Simulation summary

## BN (space group P-6m2, #187), freestanding sheet, 3 monolayers
hybrid DFT (HSE06) results
electron affinity χ: 0.85 eV
experiment: BN (cubic, F-43m): electron affinity -0.3 eV

## ordered Sn0.5Ge0.5Se2 (space group C2/m, #12), freestanding sheet, 1-layer slab
PBE+D3 results
ionization potential (IP): 5.71 eV

## Nb2MoN3 (space group Cmcm, #63), (100)-oriented surface, 8.8 Å thick
DFT-LDA results
mean nearest-neighbor separation: 2.099 Å
film thickness t from the outermost nuclear positions: 7.141 Å
minimum distance between any two atoms: 2.029 Å

## InAlN2 (space group R3m), (11-20) surface, 9.9 Å film
LAK results
ionization potential (IP): 5.39 eV

## MnZn2Te3 (space group Cm), Cl substituting for Te (next to 2 Mn and 2 Zn), 1 in 18
DFT (r2SCAN) results
remark: doubtful: it includes the strain energy of another functional's geometry
substitution energy E_sub: 0.59 eV

## pyrite-type RhSe2 (space group Pa-3, #205)
DFT (PBE) results
heat of formation: -0.40 eV atom⁻¹

## Cd3S2Se (space group P-3m1, #164), Bi substituting for S, 5.56% Bi-doped
DFT (PBEsol) results
density of electronic states g(E) within roughly 0.4 eV on either side of the Fermi level: 0.175 states/eV per atom

## NaTmO2 (space group I41/amd, #141)
DFT (PBE) results
unit-cell edge length a: 4.585 Å
lattice parameter c: 10.29 Å
density ρ: 6.873 g/cm^3
mean nearest-neighbor separation: 2.291 Å
minimum distance between any two atoms: 2.285 Å

## ordered Al0.5Ga0.5As (space group P-4m2, #115), (100)-oriented surface, 6.1 Å thick
PET-OMAD-S (machine-learned potential) results
surface formation energy: 0.74 J m⁻²

## Hf3As2S3 (space group P-62m), neutral As vacancy, 24-atom cell
DFT (PBE) results
density of electronic states g(E) within roughly 0.4 eV on either side of the Fermi level: 0.226 states/eV per atom

## ordered CeP0.5As0.5 (space group R-3m, #166)
DFT (PBEsol) results
calculated band gap E_g: 0.00 eV

## HfNb3S8, freestanding sheet
PET-MAD-S 1.6 (machine-learned potential) results
remark: doubtful: the cell and its end members may not have kept one structure
ΔE_mix vs. isostructural 2D HfS2 and 2D NbS2: 10.68 meV per atom

## wurtzite AlN
DFT-LDA results
heat of formation: -1.79 eV atom⁻¹
experiment: formation enthalpy -318 kJ/mol, or -1.65 eV/atom (298 K, Kubaschewski thermochemical tables)

## SnGe7 (space group P-43m), neutral O interstitial, 32-atom cell, Ge-rich
DFT (PBE) results
E_f: -1.43 eV

## K4PtPd (space group R-3m)
DFT (PBEsol) results
unit-cell edge length a: 5.350 Å
lattice parameter c: 26.21 Å
density ρ: 3.510 g/cm^3
mean nearest-neighbor separation: 3.249 Å
minimum distance between any two atoms: 3.227 Å

## In2AlNAs2 (space group Imm2), neutral H interstitial, 30-atom cell
DFT (r2SCAN) results
density of electronic states g(E) within roughly 0.4 eV on either side of the Fermi level: 0.134 states/eV per atom